Calculated properties

At the PBE+D3(BJ) level, monoclinic HfSnF$_{8}$ in P2 shows a formation enthalpy of -3.0 eV atom⁻¹.
At the GGA-PBE level, tetragonal Ba$_{2}$SnTiO$_{6}$ in P4mm shows a mean atomic volume of 14 Å³ per atom.
At the r²SCAN level, orthorhombic K$_{2}$TaBiO$_{6}$ in Amm2 shows a calculated density of 6.824 g/cm3, an avg. NN distance r$_{NN}$ of 2.155 angstrom, a unit-cell parameter a of 8.156 angstrom, a unit cell dimension b of 5.797 angstrom, a c-axis lattice parameter of 5.807 angstrom and an average nearest-neighbor distance at the 6-coordinate Bi site of 2.074 angstrom.
According to DFT-LDA, trigonal ordered Sn$_{0.5}$Ge$_{0.5}$S$_{2}$ in P$\bar{3}$m1 (remark: without LO-TO splitting) has an ω$_{max}$(Γ) of 381 cm⁻¹.
At the r²SCAN level, trigonal Li$_{2}$MnN$_{2}$ in P$\bar{3}$m1 (uniaxial [1$\bar{1}$00] strain of -0.75%) (remark: without LO-TO splitting) shows an ω$_{max}$(Γ) of 692 cm⁻¹.
According to GGA-PBEsol, monoclinic K$_{4}$AgAuSbAs in Cm ((001) biaxial strain, ε = +1.5%) has a harmonic average of the effective mass of holes over crystal directions of 1.382 m_e, an elastic strain energy of 1.652 meV per atom and an average in-plane stress (tensile positive) of 0.569 GPa.
According to PET-OMAD-S (machine-learned potential), C15 TaV$_{2}$ in Fd$\bar{3}$m has a mean atomic volume of 15 Å³ per atom. Measurements on it find a volume of 15.29 Å³/atom (diffraction).
At the GGA-PBEsol level, cubic Li$_{3}$NbS$_{4}$ in P$\bar{4}$3m ((001) biaxial strain, ε = +2.25%) shows a calculated density of 1.773 g/cm3, an avg. NN distance r$_{NN}$ of 2.369 angstrom, a shortest S–neighbor distance in the first coordination shell of 2.267 angstrom, a maximum distance from S to its first-shell neighbors of 2.552 angstrom and a strain perpendicular to the (001) plane of -0.192 %. In the lab, unstrained Li3NbS4 (rock salt) shows a density of 2.92 g/cm³ (powder, mechanochemically prepared, may contain amorphous phase, gas pycnometry).